Simulation summary

compound, symmetry, system, functional, remark, volume [Å³/atom], experiment
Bi3InAg2, Amm2, -, PET-OMat-S (machine-learned potential), doubtful: it relaxed to a cell whose proportions differ from the given one's by over 8%, 27.4, -
C6Cl4O6Ru2, C2/m, under 2 GPa, rVV10, -, 16.4, -
Mg5Cu, P4/mmm, -, DFT-r2SCAN, -, 20.1, -
SrAgTeBr, P4/nmm, -, DFT-HSE06, -, 28.8, -
BaSr2AlO4F, I4/mcm, -2.4% biaxial strain in the (110) plane, DFT-PBEsol, -, 14.1, -
Zn4Pb3Te7, Cm, -, SevenNet-l3i5 (machine-learned potential), -, 36.2, -
Sb2Sc2Se3Te3, R3m, -, r²SCAN+D3(BJ), -, 27.9, -
NiPdSi2, P4mm, -, DFT-r2SCAN, -, 12.8, -
GaCoVRu, F-43m, -, DFT-PBEsol, -, 12.4, -
Ru2InYO7, Imma, -, PET-OMat-S (machine-learned potential), not the ground state, 11.9, -
Zn3Sr2BaO6, C2, -, MACE-MPA-0 (machine-learned potential), -, 16.4, -
La12PdAuIn4, P-62m, -, DFT-PBEsol, -, 30.1, -
MnFe3PtNi, Pmm2, at 5 GPa, DFT-PBEsol, doubtful, 11.4, -
Hg2Zn3MgTe6, C2, -0.8% (001) biaxial strain, PET-OMAD-S (machine-learned potential), -, 30.8, -
RhMnCaP2, I-4m2, -, MACE-MPA-0 (machine-learned potential), -, 15.6, -
AlGaPAs, Pmm2, -3% (001) biaxial strain, DFT-PBEsol, -, 20.8, -
HfLaPO6, P312, -, DFT-HSE06, -, 12.5, -
Ni2PtAl3, P3m1, -0.5% biaxial strain in the (10-10) plane, EAM (force field), -, 14.2, -
CaLiBi, P63/mmc, -, DFT-PBEsol, -, 25.2, -
AlGaCuNi, F-43m, -, SCAN, -, 12.2, -
CoAg7, I4/mmm, -, HISS, -, 17.3, -
fct FePt, -, +1.6% (001) biaxial strain, DFT-PBEsol, not the ground state, 13.5, unstrained FePt (P4/mmm): volume = 13.80 Å³/atom (diffraction)
ZrNbO4, R-3m, -, DFT-r2SCAN, -, 10.6, -
thortveitite-type V2Zn2O7, -, -1.5% (001) biaxial strain, PET-OMat-S (machine-learned potential), -, 12.8, unstrained V2Zn2O7 (C2/m): volume = 12.71 Å³/atom (diffraction)
Sn2Mo15Se19, R-3c, -3% (0001) biaxial strain, DFT-HSE06, -, 21.5, -
AgPt2Fe, P4/mmm, -, r²SCAN+rVV10, -, 15.0, -
Ni2Pd4Au3In3, P3m1, -, DFT-PBEsol, -, 15.8, -
SrIr2P2, I4/mmm, -1.5% uniaxial strain along [110], DFT-PBEsol, -, 18.0, -
AuSrSeF, P4/nmm, -, DFT-HSE06, -, 20.1, -
Sn2La2ZnMg, Immm, -, r²SCAN+SOC, -, 27.6, -
Mo2Ir2Si3Ge, P4mm, -, r²SCAN+rVV10, -, 13.7, -
LiNbO3-type ZnSnO3, R3c, -, DFT-r2SCAN, -, 11.3, -